Simulation summary

Mg2CdSc6In3 (C2/m), +1.2% biaxial strain in the (100) plane | r²SCAN | density of states within about 0.4 eV of the Fermi level 0.809 states/eV per atom | energy relative to the unstrained cell 2.350 meV/atom | mean in-plane stress, positive in tension 1.211 GPa
InGa2BAs3P (Cm) | HSE06 | volume 21.0 Å³/atom
ScZrN (P-6m2), -1.5% biaxial strain in the (11-20) plane | r²SCAN | strain normal to the (11-20) plane 0.678 %
Ti2TaMoNb2C6 (C2) | r2SCAN+rVV10+SOC | volume 10.6 Å³/atom
NaGaGeBrCl5 (P1) | HSE06 | calculated band gap 3.39 eV
Cd2Hg2SSe3 (Pm) | r2SCAN-L | formation energy -0.44 eV/atom
ScPdGaAl4 (P4/mmm) | PET-MAD-S 1.6 (machine-learned potential) | lowest optical phonon at the zone centre (negative if imaginary) 126.8 cm⁻¹
NbP4 (C2/c), on the lattice of MoP4 | HSE06 | calculated band gap 0.00 eV
alpha-Zn2V2O7, +3% biaxial strain in the (001) plane | HSE06+BSE | binding energy of the lowest direct exciton 1.267 eV | energy of the lowest bright exciton 2.959 eV | refractive index at 589 nm with excitons 2.158
hexagonal NbB2 | rev-vdW-DF2 | volume 9.3 Å³/atom
TiRu2 (P-6m2) | vdW-DF3-opt2 | volume 14.3 Å³/atom
Zn9AlGa2 (P-1) | HSE06 | density of states within about 0.4 eV of the Fermi level 0.251 states/eV per atom | energy of mixing from Zn3Al and Zn3Ga in the C2/m structure -0.056 meV/atom
Ta4Cr3 (I4/mmm), on the lattice of Ta4Mo3 | PBEsol | lowest optical phonon at the zone centre (negative if imaginary) 30.14 cm⁻¹
Pd2Al (I4/mmm) | MACE-MPA-0 (machine-learned potential) (remark: without LO-TO splitting) | highest zone-center phonon frequency 255 cm-1
Li2InAlS4 (I-4) | vdW-DF2 | formation energy -1.43 eV/atom
Mg5S4Se (R3m) | PBEsol+D3 | volume 23.2 Å³/atom
La2Co4Ge3As (Amm2) | r²SCAN (remark: without LO-TO splitting) | highest zone-center phonon frequency 272 cm-1
gamma-TiCu, +1.5% shear strain between [100] and [001] | LDA | density of states within about 0.2 eV of the Fermi level 0.621 states/eV per atom | mean Fermi velocity 3.847 10⁵ m/s
Ga2SeTe2 (R-3m) | rVV10 | density of states within about 0.2 eV of the Fermi level 0.413 states/eV per atom | shear modulus (Hill average) 9.87 GPa | Young's modulus (Hill average) 27.44 GPa | elastic constant C11 69.84 GPa | elastic constant C12 39.06 GPa | elastic constant C13 28.53 GPa
Be2Si2P3As (C2) | PBEsol | bulk modulus 94 GPa
LaRhSi2 (R-3m) | PBEsol | density of states within about 0.2 eV of the Fermi level 0.407 states/eV per atom | mean Fermi velocity 4.346 10⁵ m/s | shear modulus (Hill average) 48.25 GPa | Young's modulus (Hill average) 128.3 GPa | elastic constant C11 227.3 GPa | elastic constant C12 129.7 GPa
V3C2N (Immm), +1.5% biaxial strain in the (001) plane | GFN1-xTB (tight binding) | lowest optical phonon at the zone centre (negative if imaginary) 164.5 cm⁻¹
NiGe (Pmmn) | LDA | volume 12.5 Å³/atom; vs experiment: NiGe (Pnma): volume = 13.40 Å³/atom (diffraction)
Sr2SbSnP (P2_1/m), on the lattice of Sr2SbSnAs | HISS | calculated smallest direct gap 1.296 eV